Computed values

monoclinic Hg2ZnS3 (space group C2) | DFT-HSE06 | theoretical largest eigenvalue gap in the neighborhood of the Fermi level: 2.500 eV | theoretical HOMO-LUMO gap: 2.500 eV
orthorhombic BaHgSnS4 (space group Ama2), Pb_Ba defect, 1 of 4 replaced | HISS | theoretical largest eigenvalue gap in the neighborhood of the Fermi level: 3.610 eV | theoretical HOMO-LUMO gap: 3.610 eV [observed: undoped BaHgSnS4 (Ama2): band gap = 2.77 eV (powder)]
orthorhombic ordered Hg0.5Zn0.5Te (space group C222), neutral V_Te defect (site 2 of 2), calculated in a cell of 24 atoms | DFT-HSE06 | theoretical largest eigenvalue gap in the neighborhood of the Fermi level: 1.287 eV | theoretical HOMO-LUMO gap: 1.287 eV
trigonal Al6P3AsSb2 (space group P3m1), neutral P_Al defect (site 1 of 6), calculated in a cell of 48 atoms | DFT-HSE06 | theoretical largest eigenvalue gap in the neighborhood of the Fermi level: 0.533 eV | theoretical HOMO-LUMO gap: 0.533 eV